Compound & Space group & System & lab value & Theory & Remark & Result \\
\hline
TiF3 adsorbed on Al-terminated Al3Ti(110) & - & - & - & rev-vdW-DF2 & this method missed its lab check on binding energies & harmonic free energy of adsorption at 10 Pa (200 °C) -1.08 eV; harmonic free energy of adsorption at 10 Pa (300 °C) -0.79 eV; harmonic free energy of adsorption at 10 Pa (400 °C) -0.51 eV \\
amorphous gallium zinc oxide with an atomic Ga:Zn ratio of 5:1 & - & Ga atom (bonded to 4 O; 3.03 Å from the defect) at interstitial H (charge -1; as H on metal; nearest metals Ga at 1.6 Å, Ga at 2.4 Å, Ga at 2.9 Å, Ga at 3.0 Å and Zn at 3.1 Å) & - & HSE06 on r2SCAN geometries & such values missed their lab check; a learned potential made the glass; usually not the lowest form at this charge & quadrupole coupling C_Q of ⁷¹Ga 17.6 MHz \\
Ga_Co defect 3.8 Å beneath the Si-terminated (111) surface of CoSi₂ & - & - & - & BEEF-vdW on rescaled rev-vdW-DF2 geometries & the same calculation in rev-vdW-DF2 missed its lab check on pure metals; the thin clean slab is slightly more stable with its upper planes slid & substitution energy (Ga taken from gaseous GaH3 minus 3/2 H2, Co returned to ferromagnetic solid Co) 0.99 eV \\
AlB2-type titanium diboride & - & - & a = 3.03, c = 3.23 Å & r2SCAN & - & lattice constant a 3.025 Å; lattice constant c 3.222 Å \\
aluminum & Fm3̄m & under uniaxial tension along [110], all other stress components relaxed & - & r2SCAN & - & distance between the Al-Al neighbours that the load stretches most (at 0% tensile strain) 2.820 Å; distance between the Al-Al neighbours that the load stretches most (at 1% tensile strain) 2.848 Å; distance between the Al-Al neighbours that the load stretches most (at 2.5% tensile strain) 2.891 Å; distance between the Al-Al neighbours that the load stretches most (at 5% tensile strain) 2.961 Å; distance between the Al-Al neighbours that the load stretches most (at 7.5% tensile strain) 3.032 Å; distance between the Al-Al neighbours that the load stretches most (at 10% tensile strain) 3.102 Å \\
gaseous Al2(C4H7O2)2(Et)4 (C4H7O2 has SMILES CC(=O)C(C)[O-]) & - & from the crystal with space group P-1, 2 formula units per primitive cell, an ordered model of a disordered crystal & - & rev-vdW-DF2 & - & dipole moment 0.52 D; mean Al-O bond length 1.997 Å; mean Al-C bond length 1.993 Å \\
free-standing (111) slab of polar orthorhombic (Pca21) HfO₂ with 5 cation layers & - & polar axis ∥ c, 1×2 cell (90 Å²), OH⁻ adsorption on the (+) face and H⁺ adsorption on the (−) face, 3 each per cell & - & r2SCAN+rVV10 & not checked against measurements; includes the effect of the field from its faces' net charge & excess stress per face along the cell's 7.11 Å edge (positive if tensile) 5.55 N/m; excess stress per face perpendicular to the cell's 7.11 Å edge (positive if tensile) 3.19 N/m; magnitude of the shear excess stress per face along the cell's 7.11 Å edge 0.41 N/m \\
alpha-quartz SiO2 & P3221 & interstitial Au, charge 0, spin 1/2, about C1 symmetry, nucleus: O with 2 Si at 1.61 to 1.71 Å, 2.51 Å from the atom with the most spin & - & r2SCAN on HSE06 geometries & this charge is never the stable one; in a test radical the isotropic part was over 25% off the all-electron value & isotropic ¹⁷O hyperfine coupling a -86.7 MHz; axial ¹⁷O hyperfine coupling b (A∥ = a + 2b) -25.0 MHz \\